Calculations on MgIrAgIn (P-42m) with SCAN+rVV10 yield a calculated energy band gap of 0.00 eV.
Calculations on BaPtGe3 (I4mm) with DFT-PBEsol yield a volume of 21.1 A^3/atom. When BaPtGe3 (I4mm) is measured, the volume is 21.31 Å³/atom (293 K, diffraction).